Computed values

According to GGA-PBEsol, orthorhombic SnW₂GeO₈ (space group #35) (remark: doubtful: the gap is so narrow that the bands may be crossed or inverted) has a computed minimum direct band gap of 0.653 eV.

According to GW (G0W0 from PBE), GeSiO4 (space group Cmmm) (+2% biaxial strain in the (100) plane) has a computed minimum direct band gap of 4.844 eV.

According to HSE, hexagonal Ba₃BPO₃ (space group #194) has a computed minimum direct band gap of 2.540 eV.

According to DFT-LDA, Cd3ZnS3Se (space group Pm) (+2.25% uniaxial strain along [010]) has a computed minimum direct band gap of 1.244 eV.

At the HSE06@PBE level, MgZnCl4 (space group C2/m) shows a computed minimum direct band gap of 5.913 eV.

According to HSE06@PBE, orthorhombic PbCsCl₃ (space group #62) has a computed minimum direct band gap of 4.358 eV.

According to PBE0@PBE, orthorhombic HfNBr (space group #59) (at 8 GPa) has a computed minimum direct band gap of 3.936 eV.

According to HSE06@PBE, hexagonal GaS (space group #186) (on the lattice of GaSe) has a computed minimum direct band gap of 1.596 eV. In experiments on unstrained GaS (P63/mmc), the smallest direct gap is 2.8 eV (298 K, approximate one-photon absorption edge).

At the LDA+U level, tetragonal LiLaOS (space group #129) shows a computed minimum direct band gap of 3.015 eV.

According to HSE06@PBE, GeSiN2 (space group R3m) has a computed minimum direct band gap of 3.009 eV.

According to GW (G0W0 from PBE), tetragonal SnMg₂SiN₄ (space group #82) has a computed minimum direct band gap of 3.909 eV.

According to HSE06@PBE, β-Ga₂O₃ (+2% uniaxial strain along [010]) has a computed minimum direct band gap of 3.567 eV. In experiments on unstrained Ga2O3 (β, C2/m), the smallest direct gap is 4.9 eV (ARPES).

According to GFN1-xTB (tight binding), trigonal SiC (space group #156) (at 1.5 GPa) has a computed minimum direct band gap of 2.932 eV. When SiC (3C, F-43m) at ambient pressure is measured, the smallest direct gap is 6.0 eV (298 K).

At the GGA-PBE level, cubic PtHfSi (space group #216) (on the lattice of TiPtSi) shows a computed minimum direct band gap of 2.348 eV.

According to GGA-PBE, cubic Hf₂CaBaO₆ (space group #225) has a computed minimum direct band gap of 3.603 eV.

At the LAK level, monoclinic InSc₂YN₄ (space group #10) (+0.75% biaxial strain in the (001) plane) shows a computed minimum direct band gap of 1.435 eV.

According to r2SCAN+D3(BJ), rhombohedral SnPbAs₂ (space group #160) has a computed minimum direct band gap of 0.675 eV.

At the HSE06@PBE level, trigonal Zn₃HgCd₂Se₆ (space group #156) shows a computed minimum direct band gap of 1.057 eV.

At the revPBE level, monoclinic SnAl₂Ga₂O₈ (space group #12) (+3% uniaxial strain along [001]) shows a computed minimum direct band gap of 2.120 eV.

According to HSE06@PBE, hexagonal GaInSSe (space group #187) has a computed minimum direct band gap of 1.290 eV.

According to GGA-PBEsol, tetragonal AlGe₂TaO₆ (space group #123) has a computed minimum direct band gap of 1.212 eV.

At the HSE06@PBE level, α-PbO (space group #129) shows a computed minimum direct band gap of 3.230 eV. Experimentally, PbO (P4/nmm) has a smallest direct gap of 2.84 eV (300 K, optical absorption).

At the WC level, Pb4Se3Te (space group R-3m) shows a computed minimum direct band gap of 0.290 eV.

At the GW (G0W0 from PBEsol) level, MgZn3O4 (space group P3m1) shows a computed minimum direct band gap of 2.543 eV. Experimentally, MgZn3O4 (alloy, P63mc) has a band gap of 3.83 eV (film, optical absorption).